Compound & Symmetry & System & Theory & Remark & Result & measured \\
\hline
NbNi4Co & F-43m & - & PET-OMat-S (machine-learned potential) & - & atomic volume 12.0 Å3/atom & - \\
C2H4P4 & Cc & - & rVV10 & - & harmonic mean of the directional hole effective masses 0.905 m₀ & - \\
AgCo3Al4 & P4/mmm & - & PET-OMat-S (machine-learned potential) & without LO-TO splitting & highest-frequency Γ mode without LO–TO splitting 377 cm-1 & - \\
Ca3Ni8In & R3m & at 15 GPa & r²SCAN & - & unit-cell parameter a 4.807 angstrom; c-axis length 23.67 angstrom; mass density 7.411 g/cm³; average nearest-neighbor distance 2.521 angstrom; shortest center-to-vertex distance in the Ni coordination polyhedron 2.369 angstrom; longest Ni bond length in the first coordination shell 2.438 angstrom & - \\
NbPt2 & Immm & - & r²SCAN+rVV10 & - & atomic volume 15.7 Å3/atom & volume 15.60 Å³/atom (diffraction) \\
KAlSiO4 & I-4 & -1.5% biaxial strain in the (001) plane, other dimensions held & r²SCAN0 & - & onset energy of strong light absorption (abs. coeff. 10/μm) 9.338 eV; reflectance at 589 nm 3.549 %; refractive index at a wavelength of 589 nm 1.464; k at 589 nm 0.000; refractive index at a wavelength of 193 nm 1.545; k at 193 nm 0.000 & unstrained KAlSiO4 (kalsilite, P63): refractive index 1.54 (at 589 nm, anisotropic crystal) \\
MnCoBi3 & Cmmm & +5.4% shear strain between [001] and [010] & PET-OMat-S (machine-learned potential) & - & strain-induced change in total energy 1.131 meV atom⁻¹; σ_shear 0.316 GPa & - \\
NaBaCoH6 & F-43m & +1.12% shear strain between [110] and [001] & HSE06 & doubtful & conduction-band effective mass 1.05 m₀ & - \\